First-principles data

Cd5LiO3F5 (R3m), +1% (0001) biaxial strain by PBE+D3(BJ) => calculated band-gap energy 0.90 eV
NiRuSi2 (P21), in the RuNiGe2 lattice by DFT (PBEsol) => calculated band-gap energy 0.00 eV
MgY2H8, sheet by DFT (LDA) => calculated band-gap energy 2.42 eV
Zn5S3Se2 (R3m), +1.5% biaxial strain in the (10-10) plane by DFT (LDA) => calculated band-gap energy 1.25 eV
HfZrO4 (P-4m2), +2.4% uniaxial strain along [001] by GW (G0W0@LDA) => calculated band-gap energy 6.19 eV
wurtzite InP by DFT (LDA) => calculated band-gap energy 0.49 eV; vs observed: InP (P63mc): band gap 1.42 eV (nanostructure, 300 K, photoluminescence)
PbGeP2 (P3m1), -3.6% (0001) biaxial strain by PBE0 (remark: doubtful: the step to a band edge, which was taken from another method's bands, may not hold here) => calculated band-gap energy 0.88 eV
Sn4CGe3 (Amm2) by revPBE => calculated band-gap energy 0.00 eV
MoNbSe4, nanosheet by PW91 => calculated band-gap energy 0.00 eV
ZrGeO4 (P21/c) by HSEsol => calculated band-gap energy 3.97 eV
Ga4FeMnO8 (F-43m), at p = 9 GPa by revTPSS (remark: doubtful) => calculated band-gap energy 0.00 eV
ordered MoS1.5Se0.5 (P3m1), -3% [0001] uniaxial strain, lateral dimensions fixed by vdW-DF-cx => calculated band-gap energy 0.56 eV; vs observed: MoS1.5Se0.5 (alloy, P63/mmc): optical gap 1.79 eV (1 layer, photoluminescence)